DFT results

CrCo3 [I4/mmm] / MEAM (force field) (remark: without LO-TO splitting) / top zone-centre optical mode 226 cm^-1
Bi2Ge2O7 [C2/m, No. 12] / MACE-MPA-0 (machine-learned potential) / formation energy per atom -1.66 eV/atom
tetragonal InTlTe2, -1% biaxial strain in the (100) plane / PBEsol / atomic volume 31.0 Å³/atom; vs measured: unstrained InTlTe2 (I4/mcm): volume = 32.28 Å³/atom (diffraction)
Ag4Hg [Immm, No. 71] / optB86b-vdW / DOS near E_F (about ±0.2 eV) 0.296 states/eV per atom